Simulation summary

Q: What does r2SCAN+rVV10 give for ordered Ba₀.₅Sr₀.₅PbO₃ [Pmc2₁, #26]?
A: The bulk elastic modulus is 125 GPa.

Task: estimate the r2SCAN+rVV10 result for ordered InTe₀.₅S₂.₅ [P1, #1].
Answer: formation energy from the elements -0.37 eV per atom

Task: estimate the DFT-r2SCAN result for the He interstitial in CaLa₂Ni₆ [P3̄m1, #164].
Answer: binding energy E_b of one inserted He atom -2.51 eV, volume occupied by a single inserted He atom 8.6 Å^3 and ΔM_tot of the cell on adding one He atom 0.00 Bohr magnetons

Task: estimate the DFT-r2SCAN result for Ga₁₅O₃₂PtSn₈ [P1, #1] (remark: the magnetic order is undecided).
Answer: magnetization M 0.02 μB/atom

Task: estimate the DFT-r2SCAN result for AuGa [Pnma, #62].
Answer: V/N 17.7 A^3/atom
Experiment gives it a volume of 17.14 Å³/atom (diffraction).

Q: What does DFT-r2SCAN give for the (131̄) CuGe₂Sb₃ surface [Cc, #9]?
A: The surface energy σ is 0.56 J/m².

Q: What does DFT-r2SCAN give for the (213) HgPd₃ surface [I4/mmm, #139]?
A: The surface energy σ is 1.37 J/m².

Q: What does DFT-r2SCAN give for the (041) In₅Si surface [Cmmm, #65]?
A: The surface energy σ is 0.25 J/m².

Task: estimate the DFT-r2SCAN result for Hf2Ti3Ga4 [P21/c].
Answer: V/N 17.3 A^3/atom

Q: What does DFT-r2SCAN give for BMn₅Pd₁₅ [P4/mmm, #123]?
A: The formation energy from the elements is -0.36 eV per atom.

Q: What does DFT-r2SCAN give for O₅SrV₂ [Pmmn, #59]?
A: The G is 46 GPa and the elastic modulus is 113 GPa.

Task: estimate the DFT-r2SCAN result for the (001) Bi₆LuO₃₆Y₁₇ surface [P1, #1] (remark: may be polar).
Answer: surface energy σ 1.11 J/m²

Task: estimate the an optimally tuned hybrid with spin-orbit coupling result for stannite CZSiS.
Answer: calculated band gap E_g 2.78 eV
In experiments on Cu2ZnSiS4 (wurtz-stannite, Pmn21), the band gap is 2.97 eV (300 K, indirect).

Task: estimate the DFT-r2SCAN result for the (100) CdCu₂GeS₂Te₂ surface [C2, #5] (remark: may be polar).
Answer: surface energy σ 0.72 J/m²

Task: estimate the r2SCAN, against HSE06's band edges result for Fe on Ag's site in Ag2CuAsO4 [P1].
Answer: defect-related photoluminescence (PL) peak energy 0.26 eV and classical capture barrier 0.05 eV

Q: What does DFT-r2SCAN give for AlHO₄Sr₃ [I4/mcm, #140]?
A: The formation energy from the elements is -2.77 eV per atom.